Computed values

r²SCAN+D4 gives PNH3Cl3 (Pmn21) a volume per atom of 18 Å^3/atom.

r²SCAN+U gives Tl7Ni2F11 (I4/mmm, tetragonal) a volume per atom of 18 Å^3/atom.

r²SCAN gives Ni4GeSi (P21/m, monoclinic) (spin-restricted) a volume per atom of 11 Å^3/atom.

In the lab, Tl2Hg3S4 (C2/c) shows a volume of 25.07 Å³/atom (293 K, diffraction). r²SCAN+rVV10 gives Tl2Hg3S4 (Ibam) (no spin) a volume per atom of 26 Å^3/atom.

r²SCAN predicts that NaCrS (P4/nmm, tetragonal) has a volume per atom of 18 Å^3/atom.

r²SCAN predicts that RbLi2AsS4 (I-42m, tetragonal) has a volume per atom of 24 Å^3/atom.

GGA-PBEsol gives Pa2GeAs2 (P4/nmm, tetragonal) a volume per atom of 22 Å^3/atom.

HSE06 gives Sr2BC2N2(CN) (Cm, monoclinic) a volume per atom of 17 Å^3/atom.